Q: What does PBEsol give for AgMoO3 [Pm-3m] (at the lattice parameters of AgNbO3) (remark: doubtful)?
A: The density of states N(E) averaged over approximately E_F ± 0.2 eV is 0.253 states/eV per atom.

Q: What does PBE give for rock-salt AgF [Fm-3m] (+1% equibiaxial strain in (110), other strain components zero) (remark: doubtful)?
A: The density of states N(E) averaged over approximately E_F ± 0.2 eV is 0.174 states/eV per atom.

Q: What does PBE give for In2GaSbAs2 [P3m1] (ε_[0001] = -1.6%, uniaxial)?
A: The density of states N(E) averaged over approximately E_F ± 0.2 eV is 0.067 states/eV per atom.

Q: What does LAK give for Fe2Co2N [P4/mmm] (-2.4% biaxial strain in the (001) plane)?
A: The density of states N(E) averaged over approximately E_F ± 0.2 eV is 0.579 states/eV per atom, the near-E_F spin polarization is -77.71 % and the max. atomic spin moment m_s is 2.843 μ_B.

Q: What does PBEsol give for SrLaFe2O6 [P4/mmm] (spins alternating (001) planes) (remark: doubtful)?
A: The density of states N(E) averaged over approximately E_F ± 0.2 eV is 0.663 states/eV per atom and the energy difference E − E(FM start) is 185.0 meV per Fe atom.

Q: What does PBEsol give for Zr4NbN5 [R-3m]?
A: The density of states N(E) averaged over approximately E_F ± 0.2 eV is 0.323 states/eV per atom.

Q: What does PBE give for a sheet of FeS?
A: The density of states N(E) averaged over approximately E_F ± 0.2 eV is 0.517 states/eV per atom.

Q: What does r2SCAN give for Ag2In4Sn [I4mm] (+2.4% equibiaxial strain in (100), other strain components zero)?
A: The density of states N(E) averaged over approximately E_F ± 0.2 eV is 0.430 states/eV per atom.

Task: estimate the PBEsol result for FeO [Fm-3m] (+2.4% biaxial strain in the (111) plane, other dimensions held).
Answer: density of states N(E) averaged over approximately E_F ± 0.2 eV 0.650 states/eV per atom, ⟨v_F⟩ 3.004 10⁵ m/s, near-E_F spin polarization -99.51 %, max. atomic spin moment m_s 3.547 μ_B, E_strained − E_unstrained 14.57 meV per atom and avg. in-plane stress (+ = tension) 9.587 GPa
As measured, FeO (Fm-3m) has an ordered moment of 4.03 μB (for Fe, for the composition Fe₀.₉₉O, at 8 K, by neutron diffraction, on a powder).

Q: What does AM05 give for Pb3Si5 [Amm2] (+2.4% shear strain between [001] and [010])?
A: The density of states N(E) averaged over approximately E_F ± 0.2 eV is 0.286 states/eV per atom, the E_strained − E_unstrained is 0.961 meV per atom and the shear stress τ is 0.487 GPa.

Task: estimate the PBE+D3(BJ) result for AuGaSSe [Cm] (remark: doubtful).
Answer: density of states N(E) averaged over approximately E_F ± 0.2 eV 0.222 states/eV per atom

Q: What does PBEsol give for Co6Cu [R-3m] (-2% (0001) biaxial strain)?
A: The density of states N(E) averaged over approximately E_F ± 0.2 eV is 0.959 states/eV per atom, the near-E_F spin polarization is -66.04 %, the max. atomic spin moment m_s is 1.643 μ_B, the E_strained − E_unstrained is 14.61 meV per atom and the avg. in-plane stress (+ = tension) is -11.58 GPa.